Simulation summary

| formula | symmetry | system | measured | functional | remark | result |
|---|---|---|---|---|---|---|
| NbMoWPt2Si6 | P1 | P1 order with 100% unlike pairs | - | r2SCAN+SOC | doubtful: it includes the strain energy of another functional's geometry | relative energy vs. Cm ordering 0.121 meV per atom |
| Mg$_3$Pt$_3$Ga$_2$ | Immm, no. 71 | - | - | PET-OMat-S (machine-learned potential) | - | G$_H$ 45.89 GPa; Young's modulus E in the Hill approximation 119.2 GPa; ν$_H$ 0.299; longitudinal wave velocity of the polycrystalline aggregate 3.944 km s⁻¹; v$_t$ (polycrystal) 2.112 km s⁻¹; Debye temperature derived from elastic moduli 278.1 K |
| CoPt$_2$Ni$_5$ | I4/mmm, no. 139 | +0.75% uniaxial strain along [001] | - | LDA | - | net spin moment 0.66 μ_B/atom |
| Sc$_3$InAl$_2$N$_6$ | Amm2, no. 38 | - | - | r2SCAN | - | volumetric mass density 5.003 g/cm3; mean nearest-neighbour distance 2.086 Å; a-axis length 4.437 Å; cell length b 4.452 Å; c-axis lattice parameter 13.03 Å; average Al-site bond length (6 nearest neighbors) 2.155 Å |
| TiVO$_4$ | I$\bar{4}$m2, no. 119 | +0.75% biaxial strain in the (001) plane | - | r2SCAN | - | lattice strain Δd/d$_0$ of the (001) planes -1.125 % |
| Ta$_2$MnIn | P4/mmm, no. 123 | - | - | PBEsol | - | incompressibility 174 GPa |
| Ta2WSnS8 | Cm | at 1 GPa | - | r2SCAN+D3(BJ) | - | mean atomic volume 19.5 Å³/atom |
| BaPdMnGa | R3m | - | - | optPBE-vdW | - | net spin moment 0.86 μ_B/atom |
| CaZrN$_2$ | R$\bar{3}$m, no. 166 | P2/m order with 50% unlike pairs | - | PET-OMAD-S (machine-learned potential) | - | relative energy vs. R$\bar{3}$m ordering -0.068 meV per atom |
| CClN | Pmmn, no. 59 | at 4.5 GPa | CClN (Pmmn) at ambient pressure: highest zone-centre phonon = 2210 cm⁻¹ (polycrystal, 78 K, Raman) | HSE06+D3 | without LO-TO splitting | highest phonon wavenumber at q = 0 (without LO–TO splitting) 2369 cm⁻¹ |
| Ta$_2$CoCu | I4/mmm, no. 139 | - | - | PET-OMat-S (machine-learned potential) | - | mean atomic volume 14.7 Å³/atom |
| ordered Ga$_{0.5}$Al$_{0.5}$Te | P$\bar{6}$m2, no. 187 | - | - | rev-vdW-DF2 | - | electron effective mass 0.43 m_e |